Calculated properties

1. full-Heusler MnFe2Si: r²SCAN cell parameter a 5.548 Å; vs measured: a = 5.663 Å (L2_1 full Heusler, 300 K, powder XRD)
2. SrCa2As2 in P-3m1, no. 164, Mg_{Ca}, 1 in every 12 substituted: r2SCAN0 theoretical largest spacing between adjacent energy levels near the Fermi level 3.058 eV, theoretical HOMO-LUMO gap 3.058 eV